DFT results

formula & symmetry & system & theory & result \\
\hline
CoBe3Al2 & R-3m & - & r²SCAN & net magnetic moment 0.00 μB per atom \\
K2MgF4 & I4/mmm & - & r²SCAN & theoretical band gap 7.50 eV \\
(10-11)-oriented PbSi$_{2}$O$_{6}$ surface & P-31m, No. 162 & - & r2SCAN+rVV10 & semilocal ionisation energy 8.23 eV; semilocal electron affinity 6.58 eV \\
defect chalcopyrite CdGa$_{2}$Se$_{4}$ & - & - & optB86b-vdW & formation energy -0.59 eV per atom \\
Ca(PF6)2 & R-3 & - & PBEsol ΔSCF, scaled to measurement & energy of Ce³⁺'s lowest 4f-5d absorption 5.18 eV \\
LaRh$_{3}$B$_{2}$ & P6/mmm, No. 191 & - & r2SCAN+rVV10 & net magnetic moment 0.00 μB per atom \\
PtBe & P4/mmm & (001) surface & GGA-PBE & work function 4.39 eV \\
CaRh$_{3}$ & R-3m, No. 166 & - & r²SCAN & density 8.41 g/cm³; cohesive energy 4.89 eV/atom; states at Fermi level 1.08 per eV per atom \\
LuMg$_{2}$ & P4/nmm, No. 129 & - & r²SCAN & volume 24.7 Å³ per atom \\
CdSb2O4 & P2/m & - & r2SCAN+D4 & density 6.19 g/cm³; energy above competing phases 16 meV/atom \\
ZrCd2 & I4/mmm & - & r²SCAN & formation energy -0.14 eV per atom \\
Th3N2S2F2 & I4mm & - & HSE & theoretical band gap 0.78 eV \\
IrPbSn & F-43m & - & r²SCAN & net magnetic moment 0.00 μB per atom \\
Ca2P2Se6 & R-3 & - & r2SCAN+rVV10 & formation energy -1.02 eV per atom \\
K$_{2}$CdSiO$_{4}$ & Pc, No. 7 & - & r²SCAN & formation energy -2.21 eV per atom \\
Bi$_{2}$ZrO$_{4}$Cl$_{2}$ & I4/mmm, No. 139 & - & G0W0 from r2SCAN & theoretical band gap by G0W0 3.81 eV \\